Simulation summary

According to HSE06 hybrid DFT, yttrium iodide (R-3) has a calculated electronic band gap of 3.79 eV.
At the HSEsol level, AgZn2InTe4 (I-42m) shows a calculated electronic band gap of 1.49 eV.
At the r2SCAN meta-GGA level, CaBiO₃ (P3) shows a calculated electronic band gap of 0.00 eV.
According to DFT (PBE), yttrium oxyhydroxide (R3) has a calculated electronic band gap of 4.97 eV.
According to r2SCAN meta-GGA, TaCuSi2 (P4/nmm) has a calculated electronic band gap of 0.00 eV.
Experiment gives LiNbO3 (R3c) an optical gap of 3.95 eV (taking the gap as indirect, at an unstated temperature, by optical absorption, on a near-stoichiometric single crystal). At the r2SCANh level, ferroelectric lithium niobate (R3c) shows a calculated electronic band gap of 4.89 eV.
According to HSE06 hybrid DFT, Li₃TcO₅ (P-1) has a calculated electronic band gap of 2.85 eV.
At the HSEsol level, CsTlTiO₃ (P4/nmm) shows a calculated electronic band gap of 3.00 eV.